DFT results

At the r2SCAN+rVV10 level, the (001) surface of CdO (space group Fm-3m) (4.7 Å film) shows an electron affinity of 4.60 eV.

At the PBE level, the (111) facet of K2PdCl6 (space group Fm-3m) (23.0 Å thick layer) shows a mean distance to the nearest neighbour of 2.590 Å, a distance between the film's outermost nuclei of 20.00 Å and a shortest distance between two atoms of 2.343 Å.

At the PBE level, LiBaPdH3 (space group P6_3/mmc) shows a volume of 15.0 Å³/atom.

According to PBEsol+D3(BJ), a 2D sheet of beta-InSe (3L) has an ionization potential of 5.54 eV.

According to r2SCAN, the (100) facet of ordered Sn0.5Si0.5O2 (space group I-4) (10.5 Å thick layer) has a surface energy of 0.70 J/m2.

According to PBEsol, Te-site Sb (Sb_Te) in ordered Mg0.5Zn0.5Te (space group P-4m2) (x_Sb = 6.25%) (remark: doubtful: the moment doesn't fit the electron count, so bands are partly filled on this k-mesh) has a calculated widest gap near the Fermi level of 1.073 eV and a calculated gap between filled and empty levels of 0.000 eV.

According to PBE+D3(BJ), a 2D sheet of ZrSSe (space group P3m1) (1 monolayer) has an ionization potential of 5.79 eV.

At the WC level, the (0001) facet of t-Te (11.9 Å thick layer) shows a calculated smallest direct gap of 0.701 eV. When bulk Te (P3121) is measured, the band gap is 0.33 eV.